hexagonal In2SeS (P-6m2); PET-OMat-S+D3(BJ) (machine-learned potential); single-crystal elastic constant C44: 7.83 GPa
trigonal GeSi4C5 (P3m1); PET-OMAD-S (machine-learned potential); incompressibility: 206 GPa
lithium niobate-type MgTiO3; GGA-PBEsol; hole effective mass (harmonic mean over directions): 1.810 m_e
ScNbS4 (P2/m), +2.25% biaxial strain in the (100) plane; PBE+D3(BJ); length of lattice vector a: 5.504 angstrom; b-axis length: 3.566 angstrom; lattice parameter c: 6.277 angstrom; mass density: 3.587 g/cm³; average nearest-neighbor distance: 2.470 angstrom; shortest Sc–X distance (X in the first shell): 2.545 angstrom
tetragonal Fe2Tc2O7 (I41/amd); PBE+U; length of lattice vector a: 7.116 angstrom; lattice parameter c: 10.06 angstrom
TiSn2GeO8 (P-1); GGA-PBEsol; formation enthalpy: -2.09 eV per atom
monoclinic AlB2N3 (Cm), uniaxial strain ∥ [001]: -1%; GGA-PBE; length of lattice vector a: 5.828 angstrom; b-axis length: 2.640 angstrom; lattice parameter c: 6.985 angstrom; mass density: 2.856 g/cm³; average nearest-neighbor distance: 1.541 angstrom; shortest B–X distance (X in the first shell): 1.478 angstrom
trigonal WMoS3Se (P3m1), ε_biax = +3% in the (0001) plane; PBE+D3(BJ); atomic volume: 18.8 A^3/atom
2H-CuInO2; GGA-PBEsol; atomic volume: 13.7 A^3/atom [experimental value: CuInO2 (R-3m): volume 13.60 Å³/atom (diffraction)]
monoclinic YLuSi2O7 (C2), pressurized to 1.5 GPa; HSE06; computed bandgap energy: 6.64 eV
tetragonal NaP (P4/mmm); GGA-PBE; min. optical phonon freq. at Γ (imag. as negative): 173.3 cm-1
trigonal PbSi5C6 (P3m1); GGA-PBE; length of lattice vector a: 3.194 angstrom; lattice parameter c: 15.88 angstrom; mass density: 4.967 g/cm³; average nearest-neighbor distance: 1.911 angstrom